crystal	symmetry	method	result	experiment
CoMnO<sub>4</sub>	C2/c, no. 15	r2SCAN+U	energy separation to the next valence band of the same spin 0.01 eV	-
Y<sub>2</sub>NiGe<sub>4</sub>	Amm2, no. 38	r2SCAN meta-GGA	optical absorption per unit volume of a small spherical particle in water between 400 and 700 nm 14 μm²/μm³; optical absorption per unit volume of a small spherical particle in water between 700 and 1350 nm 6.3 μm²/μm³	-
MnRh<sub>14</sub>Ir	P4/mmm, no. 123	r2SCAN meta-GGA	Mn 3d PDOS per atom integrated over occupied states 5.5; centroid of the occupied Mn 3d PDOS (E<sub>F</sub> = 0) -2.84 eV; Rh 4d PDOS per atom integrated over occupied states 8.2; centroid of the occupied Rh 4d PDOS (E<sub>F</sub> = 0) -3.09 eV; Ir 5d PDOS per atom integrated over occupied states 7.8; centroid of the occupied Ir 5d PDOS (E<sub>F</sub> = 0) -3.66 eV	-
Hf<sub>2</sub>Fe<sub>5</sub>GeB<sub>2</sub>	P4/mbm, no. 127	r2SCAN meta-GGA	m(Hf) -0.07 μ_B; m(B) -0.04 μ_B	-
Mg8Pd2Bi	C2/m	r2SCAN meta-GGA	density of states at the Fermi level 0.37 per eV per atom	-
LaCoAg	C2/m, no. 12	r2SCAN meta-GGA	electric field gradient V<sub>zz</sub> at La 4.54 ×10²¹ V/m²; EFG asymmetry (La) 0.34; magnitude of the La quadrupole coupling constant 22.6 MHz; maximum lanthanum nuclear quadrupole resonance (NQR) frequency 4.79 MHz; electric field gradient V<sub>zz</sub> at Co 4.98 ×10²¹ V/m²; EFG asymmetry (Co) 0.63	-
Sr<sub>7</sub>NbSi<sub>2</sub>N<sub>9</sub>	P2<sub>1</sub>/m, no. 11	r2SCAN meta-GGA	formation energy -1.24 eV atom⁻¹	-
SrFeAl<sub>9</sub>	P6<sub>3</sub>/mmc, no. 194	r2SCAN meta-GGA	density of states at the Fermi level 0.27 per eV per atom	-
K4NdEr3Se8	R-3m	r2SCAN+rVV10 shifted to the HSE06 gap	n(0) 2.29; optical dielectric constant 5.23; refractive index at 589 nm 2.43; optical birefringence (λ → ∞) 0.128; birefringence at a wavelength of 589 nm 0.178; direct absorption edge (α = 1 μm⁻¹) 3.39 eV	-
La<sub>5</sub>Sn<sub>2</sub>P<sub>2</sub>	Cmce, no. 64	r2SCAN+rVV10	centroid of the occupied Sn 5p PDOS (E<sub>F</sub> = 0) -1.87 eV; P 3p PDOS per atom integrated over occupied states 3.8; centroid of the occupied P 3p PDOS (E<sub>F</sub> = 0) -2.67 eV	-
tetragonal strontium magnesium tungstate	-	r2SCAN meta-GGA	band gap E<sub>g</sub> neglecting spin-orbit coupling (r2SCAN) 3.45 eV	optical gap = 3.6 eV (at room temperature, from the onset of optical absorption)
Hf2PdZn3	Fmmm	r2SCAN meta-GGA	N_5d(E<sub>F</sub>) of Hf in states/(eV·Hf atom) 1.37; N_4d(E<sub>F</sub>) of Pd in states/(eV·Pd atom) 0.29; N_3d(E<sub>F</sub>) of Zn in states/(eV·Zn atom) 0.020	-